First-principles data

Compound, Symmetry, System, Method, Remark, Result, experiment
HfW, #221, -, MACE-MPA-0 (machine-learned potential), -, formation energy 0.19 eV per atom, -
B2 AuCd, #221, -, r²SCAN, -, lattice constant a 3.358 Å; density 13.57 g/cm³; mean distance to the nearest neighbour 2.908 Å; shortest distance from Au to its first shell of neighbours 2.908 Å; longest distance from Au to its first shell of neighbours 2.908 Å, "a = 3.312 Å (β, bcc, phase stable above 100 °C); AuCd (trigonal, P31m): density = 14.02 g/cm³ (298 K, X-ray density, X-ray diffraction)"
HfSSe, #156, -, PET-OMat-S+D3(BJ) (machine-learned potential), -, bulk modulus 41 GPa, -
TiSiC2, #156, +1.2% biaxial strain in the (0001) plane, GGA-PBE, without LO-TO splitting, highest zone-center phonon frequency 807 cm⁻¹, -
WMo3S8, P-6m2, +2% biaxial strain in the (0001) plane, HSE06@PBE, -, calculated smallest direct gap 1.884 eV, -
Bi2RuScO6, #146, -, GGA-PBEsol, -, density 8.618 g/cm³; mean distance to the nearest neighbour 2.099 Å; lattice constant a 5.677 Å; lattice constant c 13.67 Å; mean distance from the Sc site to its 6 nearest neighbours 2.092 Å, -
CuSe, P42/mmc, -, PBEsol+D3, -, density of states within about 0.2 eV of the Fermi level 0.324 states/eV per atom; mean Fermi velocity 7.913 10⁵ m/s, -
thortveitite-type Ca2As2O7, -, -, r²SCAN, -, mean electron effective mass 0.53 electron masses, -
chalcopyrite MgSiN2, I-42d, -, GGA-PBEsol, -, elastic Debye temperature 833.4 K, "MgSiN2 (Pna21): Debye temperature = 900 K (polycrystal, from elastic constants)"
Fe2ZnB2, Cmmm, -, MACE-MPA-0 (machine-learned potential), -, formation energy -0.28 eV per atom, -
TiMoRh3Co3, #99, "+1.6% biaxial strain in the (001) plane, other dimensions held", LDA, -, density of states within about 0.2 eV of the Fermi level 0.894 states/eV per atom, -
ordered W0.75Mo0.25Se2, #25, -0.75% biaxial strain in the (010) plane, vdW-DF, -, hole mass (harmonic mean over directions) 0.876 m_e, -
MnZn3, Pm-3m, -, SevenNet-0 (machine-learned potential), not the ground state, volume 13.8 Å³ per atom, volume = 14.38 Å³/atom (diffraction)
cubic double perovskite Ba2AgO6I, -, at 12 GPa, GGA-PBEsol, -, lattice constant a 8.168 Å; density 7.380 g/cm³; shortest distance from Ba to its first shell of neighbours 2.892 Å; longest distance from Ba to its first shell of neighbours 2.892 Å; change in volume -8.654 %, -
Tl-1201 (Ba2CuTlO5), -, -, MACE-MPA-0 (machine-learned potential), -, formation energy -1.64 eV per atom, -
Ni3InN, Pm-3m, -, PET-OMat-S (machine-learned potential), -, volume 11.6 Å³ per atom, -
Pb2CGe, #156, -, revTPSS, doubtful, mean Fermi velocity 4.264 10⁵ m/s, -
Si3C, #115, -, GGA-PBE, -, density of states within about 0.2 eV of the Fermi level 0.123 states/eV per atom, -
TiTaSnTe6, #156, at 4 GPa, LDA, -, density of states within about 0.2 eV of the Fermi level 0.580 states/eV per atom, -
ordered Ge0.75Si0.25, #187, -1% uniaxial strain along [0001], PBE0, -, calculated smallest direct gap 1.326 eV, -
ZrTaNb4N6, #12, -1% biaxial strain in the (100) plane, GGA-PBEsol, -, "density of states within about 0.4 eV of the Fermi level 0.330 states/eV per atom; energy relative to the unstrained cell 3.428 meV/atom; mean in-plane stress, positive in tension -4.869 GPa", -
NbCrN2, #123, +1.5% uniaxial strain along [100], GGA-PBEsol, doubtful, energy relative to the unstrained cell 2.596 meV/atom, -
In4SbBi3, #51, Pmma order with 25% unlike pairs, LAK, -, calculated band gap 0.00 eV, -
InAlO3, #8, -, MACE-MPA-0 (machine-learned potential), without LO-TO splitting, highest zone-center phonon frequency 691 cm⁻¹, -